{"compound": "AgLaPd2Pt2", "space_group": "Imm2", "system": "on the lattice of SrPd2Pt2Ag", "method": "r2SCAN", "remark": "without LO-TO splitting", "highest zone-center phonon frequency [cm-1]": 253}
{"compound": "ScBi3Se6", "space_group": "R3m", "method": "PET-OMat-S+D3(BJ) (machine-learned potential)", "remark": "without LO-TO splitting", "highest zone-center phonon frequency [cm-1]": 249}
{"compound": "CrS", "space_group": "P6_3/mmc", "system": "on the lattice of CrSe", "method": "r2SCAN", "remark": "without LO-TO splitting", "highest zone-center phonon frequency [cm-1]": 232}
{"compound": "La2Rh4FeNiB2", "space_group": "I4/mmm", "method": "r2SCAN", "remark": "without LO-TO splitting", "highest zone-center phonon frequency [cm-1]": 587}
{"compound": "BaCu2Ge2La", "space_group": "P-3m1", "method": "PBEsol", "remark": "without LO-TO splitting", "highest zone-center phonon frequency [cm-1]": 208}
{"compound": "At6F3LaSc2", "space_group": "Cm", "method": "rVV10", "remark": "without LO-TO splitting", "highest zone-center phonon frequency [cm-1]": 272}
{"compound": "CN3Nb4", "space_group": "Pmm2", "method": "PBEsol", "remark": "without LO-TO splitting", "highest zone-center phonon frequency [cm-1]": 637}
{"compound": "Hg2Mg2Se3Te", "space_group": "P3m1", "system": "+1% biaxial strain in the (0001) plane", "method": "PBEsol", "remark": "without LO-TO splitting", "highest zone-center phonon frequency [cm-1]": 297}
{"compound": "AlFe2Zr2", "space_group": "Immm", "method": "HSE12", "remark": "without LO-TO splitting", "highest zone-center phonon frequency [cm-1]": 330}
{"compound": "ordered Ta0.25Nb0.75Mo", "space_group": "Pmmm", "system": "+1.6% uniaxial strain along [010]", "method": "PBEsol", "remark": "without LO-TO splitting", "highest zone-center phonon frequency [cm-1]": 256}
{"compound": "As2Cd2CsRb", "space_group": "P-3m1", "method": "PBEsol", "remark": "without LO-TO splitting", "highest zone-center phonon frequency [cm-1]": 188}
{"compound": "P3Sn", "space_group": "Pmm2", "system": "on the lattice of SnAs3", "method": "PBEsol", "remark": "without LO-TO splitting", "highest zone-center phonon frequency [cm-1]": 332}
{"compound": "P2SrZn2", "space_group": "I4/mmm", "measured": "P2SrZn2 (P-3m1): highest zone-centre phonon = 313 cm⁻¹ (film, Raman)", "method": "PBEsol", "remark": "without LO-TO splitting", "highest zone-center phonon frequency [cm-1]": 300}
{"compound": "Ti2AgIn", "space_group": "P4/mmm", "method": "SevenNet-l3i5 (machine-learned potential)", "remark": "without LO-TO splitting", "highest zone-center phonon frequency [cm-1]": 212}
{"compound": "Al3CoRh2Ti3", "space_group": "P-62m", "method": "r2SCAN", "remark": "without LO-TO splitting", "highest zone-center phonon frequency [cm-1]": 375}
{"compound": "CdNbPd2", "space_group": "P4/mmm", "method": "BEEF-vdW", "remark": "without LO-TO splitting", "highest zone-center phonon frequency [cm-1]": 208}
{"compound": "Pb3SeTe3Zn", "space_group": "Pm", "system": "on the lattice of Hg3ZnSeTe3", "method": "r2SCAN", "remark": "without LO-TO splitting", "highest zone-center phonon frequency [cm-1]": 222}
{"compound": "OsSi4P4", "space_group": "P1", "system": "-3% uniaxial strain along [010]", "method": "r2SCAN", "remark": "without LO-TO splitting", "highest zone-center phonon frequency [cm-1]": 544}
{"compound": "As2CdSn", "space_group": "P-4m2", "system": "+1.2% biaxial strain in the (001) plane", "method": "r2SCAN", "remark": "without LO-TO splitting", "highest zone-center phonon frequency [cm-1]": 220}
{"compound": "Co3Fe2Mn", "space_group": "P4/mmm", "system": "+2.4% biaxial strain in the (110) plane", "method": "MACE-MPA-0 (machine-learned potential)", "remark": "without LO-TO splitting", "highest zone-center phonon frequency [cm-1]": 249}
{"compound": "NiAs-type BaO", "measured": "BaO (Fm-3m): highest zone-centre phonon = 146 cm⁻¹ (infrared TO mode)", "method": "PBEsol", "remark": "without LO-TO splitting", "highest zone-center phonon frequency [cm-1]": 427}
{"compound": "F2O6P2Te", "space_group": "P-3", "system": "+0.5% biaxial strain in the (0001) plane", "method": "rVV10", "remark": "without LO-TO splitting", "highest zone-center phonon frequency [cm-1]": 1000}
{"compound": "LiRhS2", "space_group": "R-3m", "method": "PET-MAD-S 1.6 (machine-learned potential)", "remark": "without LO-TO splitting", "highest zone-center phonon frequency [cm-1]": 326}
{"compound": "Ag2Ga2LaSr", "space_group": "P-3m1", "system": "+2.4% uniaxial strain along [11-20], other dimensions held", "method": "PET-OMAD-S (machine-learned potential)", "remark": "without LO-TO splitting", "highest zone-center phonon frequency [cm-1]": 158}